rhombohedral Se [R-3], at 3 GPa; DD-r2SCANH; calculated smallest valence-to-conduction band gap at the same k-point 1.845 eV [observed: Se (P3221) at ambient pressure: smallest direct gap = 1.95 eV (at an unstated temperature)]